DFT results

Ti5Ni3 in Im-3m was studied in EAM (force field), where its longitudinal sound velocity v_l (polycrystalline) equals 5.403 km s⁻¹, its v_t (polycrystal) equals 2.461 km s⁻¹ and its Debye temperature derived from elastic moduli equals 333.8 K.

CuYSrSeTe2 in Cmcm was studied in HSE06 hybrid DFT, where its calculated widest band gap in the vicinity of the Fermi level equals 1.382 eV and its calculated gap between the highest occupied and lowest unoccupied levels equals 1.382 eV.

An Au-on-Ti substitution in tetragonal strontium titanate in I4/mcm (substitution level 1/8) was studied in DFT-LDA (remark: doubtful), where its total magnetization of the cell equals 0.112 μB and its max. atomic spin moment m_s equals 0.045 μB.

Ga7P2As5 in Cm was studied in DFT (PBEsol), where its calculated widest band gap in the vicinity of the Fermi level equals 0.763 eV and its calculated gap between the highest occupied and lowest unoccupied levels equals 0.763 eV.

Within rVV10, an As-on-Se substitution in Pt2TiS5Se in P3m1 (substitution level 1/4) is found to have a substitution energy E_sub of 1.4 eV.

Within rev-vdW-DF2, a Sb-on-Ge substitution in Nb5BGe3 in P63/mcm (with 8.33% antimony) is found to have a mean density of states in a window of roughly ±0.4 eV centred on E_F of 0.517 states/eV per atom.

Within r2SCAN meta-GGA, the (10-10) surface of NiTiSc in P-62m (thickness t = 9.1 Å) is found to have a mean density of states in a window of roughly ±0.2 eV centred on E_F of 0.980 states/eV per atom.

InAlZnSiN4 in I-4 was studied in DD-r2SCANH, where its calculated bandgap energy equals 4.0 eV.

ZrNiGeAs in P4/nmm was studied in DFT (PBEsol), where its lowest optical phonon frequency at Γ (imaginary shown as negative) equals 102.7 1/cm.

CrRuO4 in Cmmm was studied in mBEEF (remark: doubtful), where its magnetization M equals 0.0 μ_B/atom.

The (100) surface of La2Rh2In in P4/mbm (3.8 Å film) was studied in r2SCAN+SOC (remark: doubtful), where its WF equals 2.4 eV.

The (0 1 0) surface of Na3H2I in Immm (thickness t = 9.4 Å) was studied in r2SCAN meta-GGA, where its CBM depth below vacuum equals 0.8 eV.

W2MoTaSe8 in Pmm2 was studied in rev-vdW-DF2, where its volume per atom equals 21 Å³/atom.

vacancy-ordered double perovskite cesium tellurium chloride was studied in r2SCAN meta-GGA, where its calculated bandgap energy equals 2.9 eV. In experiments on it, the optical gap is 3.15 eV (powder, 300 K, UV-vis absorption).

Within DFT-LDA, the (1 0 0) surface of D022 Ni3Ta (thickness t = 7.2 Å) is found to have a calculated bandgap energy of 0.0 eV.

Cd3SbBr3 in Pm-3m was studied in SevenNet-0 (machine-learned potential), where its polycrystalline Poisson's ratio ν (Hill average) equals 0.334, its longitudinal sound velocity v_l (polycrystalline) equals 3.405 km s⁻¹, its v_t (polycrystal) equals 1.701 km s⁻¹ and its Debye temperature derived from elastic moduli equals 183.4 K.

A neutral vacant Ga site in Al3Ga2PdMg3 in P31m (27-atom supercell) was studied in rSCAN, where its mean density of states in a window of roughly ±0.4 eV centred on E_F equals 0.349 states/eV per atom.

The (100) surface of Pb4Se3Te in Imm2 (6.2 Å film) was studied in HSE06 hybrid DFT, where its calculated bandgap energy equals 1.5 eV.

Within r2SCAN meta-GGA, a Sn-on-Mg substitution (next to 2 Ag, 1 Au, 5 La and 4 Mg) in AgAuLa2Mg4 in Amm2 (substitution level 1/16) is found to have a mean density of states in a window of roughly ±0.4 eV centred on E_F of 0.600 states/eV per atom.

The neutral Ga self-interstitial in Al5Ga3P7As in R3m (48-atom supercell) was studied in TM, where its calculated widest band gap in the vicinity of the Fermi level equals 1.229 eV and its calculated gap between the highest occupied and lowest unoccupied levels equals 0.000 eV.

Within r2SCAN+rVV10, the (1 0 0) surface of InPt2Mg in I4/mmm (thickness t = 6.2 Å) is found to have a WF of 4.2 eV.

The (0001) surface of Zn6Au8Pd in R-3 (thickness t = 10.6 Å) was studied in SevenNet-0 (machine-learned potential), where its specific surface energy equals 0.7 J/m2.

Within DFT (PBEsol), the (1 0 0) surface of CuY3O in Cmcm (thickness t = 3.6 Å) is found to have a WF of 2.9 eV.

Within r2SCAN meta-GGA, the (11-20) surface of TlRbI2 in R3m (thickness t = 12.3 Å) is found to have a specific surface energy of 0.2 J/m2.